| formula | symmetry | system | expt. | functional | remark | result |
|---|---|---|---|---|---|---|
| GeTe | P63/mmc | - | GeTe (R3m): shear modulus 23.4 GPa (ultrasonic pulse-echo time of flight), Young's modulus 50.9 GPa (resonant ultrasound spectroscopy at room temperature), transverse speed of sound 1.74 km/s (polycrystal, 300 K, resonant ultrasound); GeTe (rhombohedral, R3m): Poisson's ratio 0.25 (ceramic, 300 K, derived from ultrasonic sound velocities), longitudinal speed of sound 3.384 km/s (ceramic, 300 K, ultrasonic flaw detector) | DFT-PBEsol | - | G$_{VRH}$ 29.30 GPa; VRH-averaged elastic modulus E 73.81 GPa; E − E(R3m) 66.76 meV atom⁻¹; Hill-averaged Poisson ratio 0.259; speed of sound (longitudinal, polycrystalline) 3.855 km/s; transverse wave speed c$_{T}$ in a polycrystalline solid 2.198 km/s |
| L12 Ni3Pt | Pm-3m | - | - | EAM (force field) | - | G$_{VRH}$ 70.13 GPa; VRH-averaged elastic modulus E 189.4 GPa; stiffness matrix element C11 263.0 GPa; stiffness matrix element C12 185.1 GPa; stiffness matrix element C44 103.9 GPa; Hill-averaged Poisson ratio 0.350 |
| PdNiSi | P3m1 | - | - | MACE-MPA-0 (machine-learned potential) | - | G$_{VRH}$ 40.20 GPa; VRH-averaged elastic modulus E 110.1 GPa; stiffness matrix element C11 243.8 GPa; stiffness matrix element C12 161.3 GPa; stiffness matrix element C13 119.0 GPa; stiffness matrix element C33 126.0 GPa |
| Na$_{2}$NiF$_{6}$ | Fm-3m | - | - | DFT-PBE | - | G$_{VRH}$ 13.85 GPa; VRH-averaged elastic modulus E 35.87 GPa; stiffness matrix element C11 46.26 GPa; stiffness matrix element C12 20.50 GPa; stiffness matrix element C44 14.55 GPa |
| In$_{6}$BAs$_{7}$ | R3m | - | - | PET-MAD-S 1.6+D3(BJ) (machine-learned potential) | - | G$_{VRH}$ 24.29 GPa; VRH-averaged elastic modulus E 64.22 GPa; stiffness matrix element C11 87.79 GPa; stiffness matrix element C12 47.19 GPa; stiffness matrix element C13 36.22 GPa; stiffness matrix element C33 129.6 GPa |
| Ti$_{2}$IrNiSi$_{4}$ | Pm | - | - | PET-OMat-S (machine-learned potential) | - | G$_{VRH}$ 50.24 GPa; VRH-averaged elastic modulus E 136.1 GPa |
| TaNb2TiC3 | R3m | - | - | MACE-MPA-0 (machine-learned potential) | - | G$_{VRH}$ 43.79 GPa; VRH-averaged elastic modulus E 123.7 GPa; stiffness matrix element C11 453.6 GPa; stiffness matrix element C12 173.0 GPa; stiffness matrix element C13 149.6 GPa; stiffness matrix element C33 315.8 GPa |
| PbFCl-type LaOI | P4/nmm | - | - | DFT-PBE | - | G$_{VRH}$ 10.22 GPa; VRH-averaged elastic modulus E 24.63 GPa; stiffness matrix element C11 86.61 GPa; stiffness matrix element C12 16.98 GPa; stiffness matrix element C13 2.06 GPa |
| ZrCoAuIn | P4mm | - | - | PET-OMat-S (machine-learned potential) | - | G$_{VRH}$ 18.30 GPa; VRH-averaged elastic modulus E 51.57 GPa; stiffness matrix element C11 112.2 GPa; stiffness matrix element C12 72.88 GPa; stiffness matrix element C13 95.40 GPa; stiffness matrix element C33 124.2 GPa |
| wurtzite AlAs | P63mc | - | AlAs (F-43m): shear modulus 42.4 GPa, Young's modulus 116 GPa | GFN1-xTB (tight binding) | - | G$_{VRH}$ 27.42 GPa; VRH-averaged elastic modulus E 72.38 GPa; stiffness matrix element C11 106.0 GPa; stiffness matrix element C12 54.07 GPa; stiffness matrix element C13 37.44 GPa; stiffness matrix element C33 134.2 GPa |
| B1 InN | - | - | - | DFT-PBE | - | G$_{VRH}$ 94.82 GPa; VRH-averaged elastic modulus E 237.6 GPa; stiffness matrix element C11 250.9 GPa; stiffness matrix element C12 115.1 GPa; stiffness matrix element C44 118.6 GPa; Hill-averaged Poisson ratio 0.253 |
| InGaAsBi | R3m | - | - | DFT-PBEsol | - | G$_{VRH}$ 22.04 GPa; VRH-averaged elastic modulus E 57.29 GPa; stiffness matrix element C11 81.20 GPa; stiffness matrix element C12 34.48 GPa; stiffness matrix element C13 27.71 GPa; stiffness matrix element C33 87.04 GPa |
| BiSbO4 | Cmmm | - | - | PET-MAD-S 1.6 (machine-learned potential) | - | G$_{VRH}$ 56.03 GPa; VRH-averaged elastic modulus E 149.4 GPa; Hill-averaged Poisson ratio 0.334; speed of sound (longitudinal, polycrystalline) 5.425 km/s; transverse wave speed c$_{T}$ in a polycrystalline solid 2.710 km/s; elastic Debye temperature θ$_{D}$ 372.8 K |
| ZrTaCu2 | Pmma | - | - | PET-OMat-S (machine-learned potential) | - | G$_{VRH}$ 37.98 GPa; VRH-averaged elastic modulus E 104.6 GPa |
| MnFeCoNi | Pmmm | - | MnFeCoNi (Fm-3m): shear modulus 77 GPa (polycrystal), Poisson's ratio 0.22 (polycrystal) | SevenNet-l3i5 (machine-learned potential) | doubtful: it relaxed to a cell whose proportions differ from the given one's by over 8% | G$_{VRH}$ 65.21 GPa; VRH-averaged elastic modulus E 175.2 GPa; Hill-averaged Poisson ratio 0.343; speed of sound (longitudinal, polycrystalline) 5.701 km/s; transverse wave speed c$_{T}$ in a polycrystalline solid 2.787 km/s; elastic Debye temperature θ$_{D}$ 415.4 K |
| CsSrBr$_{3}$ | Pm-3m | using the CsCaBr$_{3}$ cell parameters | - | DFT-PBEsol | - | G$_{VRH}$ 11.98 GPa; VRH-averaged elastic modulus E 32.24 GPa; stiffness matrix element C11 82.82 GPa; stiffness matrix element C12 10.66 GPa; stiffness matrix element C44 4.46 GPa |
| Ga$_{4}$PAsSb$_{2}$ | P3m1 | - | - | PET-MAD-S 1.6 (machine-learned potential) | - | G$_{VRH}$ 35.61 GPa; VRH-averaged elastic modulus E 88.74 GPa; stiffness matrix element C11 107.3 GPa; stiffness matrix element C12 37.13 GPa; stiffness matrix element C13 25.64 GPa; stiffness matrix element C33 133.5 GPa |
| M-type LuTaO$_{4}$ | C2/c | - | - | DFT-PBE | - | G$_{VRH}$ 69.25 GPa; VRH-averaged elastic modulus E 180.8 GPa; Hill-averaged Poisson ratio 0.305; speed of sound (longitudinal, polycrystalline) 5.086 km/s; transverse wave speed c$_{T}$ in a polycrystalline solid 2.694 km/s |
| Mg$_{2}$TiSnO$_{6}$ | R3 | - | - | MACE-MPA-0 (machine-learned potential) | - | G$_{VRH}$ 75.29 GPa; VRH-averaged elastic modulus E 194.1 GPa; stiffness matrix element C11 286.7 GPa; stiffness matrix element C12 124.5 GPa; stiffness matrix element C13 83.01 GPa; stiffness matrix element C33 239.1 GPa |
| Zn$_{4}$GeSiO$_{8}$ | I-4 | - | - | SevenNet-l3i5 (machine-learned potential) | - | G$_{VRH}$ 41.78 GPa; VRH-averaged elastic modulus E 112.8 GPa; stiffness matrix element C11 156.7 GPa; stiffness matrix element C12 109.9 GPa; stiffness matrix element C13 107.3 GPa; stiffness matrix element C33 165.5 GPa |
| HgZn$_{3}$S$_{2}$Se$_{2}$ | Cm | - | - | Stillinger-Weber (force field) | - | G$_{VRH}$ 27.80 GPa; VRH-averaged elastic modulus E 73.98 GPa; Hill-averaged Poisson ratio 0.331; speed of sound (longitudinal, polycrystalline) 4.392 km/s; transverse wave speed c$_{T}$ in a polycrystalline solid 2.210 km/s; elastic Debye temperature θ$_{D}$ 261.1 K |
| Mg$_{3}$ZnO$_{4}$ | Pm-3m | - | - | WC | - | G$_{VRH}$ 110.4 GPa; VRH-averaged elastic modulus E 270.9 GPa; stiffness matrix element C11 284.2 GPa; stiffness matrix element C12 105.8 GPa; stiffness matrix element C44 127.3 GPa |
| isoferroplatinum (FePt$_{3}$) | - | - | - | PET-OMat-S (machine-learned potential) | not the ground state | G$_{VRH}$ 80.79 GPa; VRH-averaged elastic modulus E 214.2 GPa; stiffness matrix element C11 276.4 GPa; stiffness matrix element C12 169.1 GPa; stiffness matrix element C44 106.3 GPa |
| wurtzite InSb | - | - | InSb (F-43m): shear modulus 22.1 GPa (isotropic average of measured elastic constants); InSb (zincblende, F-43m): Young's modulus 61.9 GPa (isotropic polycrystal average) | r2SCAN+SOC | - | G$_{VRH}$ 21.90 GPa; VRH-averaged elastic modulus E 56.46 GPa; stiffness matrix element C11 77.18 GPa; stiffness matrix element C12 33.02 GPa; stiffness matrix element C13 23.08 GPa; stiffness matrix element C33 88.61 GPa |